Computed values

We ran GGA-PBEsol on Fe2PtNi3 in P4/mmm, no. 123 and found that its calculated band-gap energy is 0.00 eV.
We ran GGA-PBE on ordered Ta0.25Nb0.75O2(010) in Cmmm, no. 65 (7.0 Å film) and found that its calculated band-gap energy is 0.00 eV.
When CrVO4-type PVO4 is calculated with revTPSS (remark: not the ground state), the calculated band-gap energy is 0.44 eV.
When a (10-10)-oriented slab of Sr2MgH6 (about 9 Å thick (on the ordered crystal's own axes)) is calculated with GGA-PBEsol, the calculated band-gap energy is 1.54 eV.
We ran r²SCAN+rVV10 on ordered BeBr0.5Cl1.5 in Cm, no. 8 and found that its calculated band-gap energy is 6.58 eV.
When the (110) surface of Ca2SrPBi in P4/mmm (12.3 Å film) is calculated with GGA-PBE, the calculated band-gap energy is 0.19 eV.
We ran GGA-PBEsol on MgTa2O6(110) in Pmn21, no. 31 (8.9 Å film) and found that its calculated band-gap energy is 3.03 eV. Measurements on bulk MgTa2O6 (P42/mnm) find a band gap of 4.28 eV (absorption edge in optical transmission).
We ran HSE06@PBE on SbSeI in Pnma, no. 62 and found that its calculated band-gap energy is 1.94 eV. When SbSeI (Pnma) is measured, the band gap is 1.61 eV (SbSI type).
We ran HSE06@PBE on wurtzite AlSb(10-10) (15.1 Å film) and found that its calculated band-gap energy is 1.50 eV. Experiment gives bulk AlSb (F-43m) a band gap of 1.62 eV (300 K).
We ran r²SCAN on zircon-type HfSiO4 and found that its calculated band-gap energy is 6.00 eV. When HfSiO4 (amorphous) is measured, the band gap is 6.0 eV.
When an atomically thin sheet of ScSbSe2Te in R3m, no. 160 (3 layers) is calculated with HSE (remark: doubtful: the step to a band edge, which was taken from another method's bands, may not hold here), the calculated band-gap energy is 0.00 eV.
We ran HSE on a sheet of Mo2SeTe3 in Pmn21 (2 layers) and found that its calculated band-gap energy is 1.32 eV.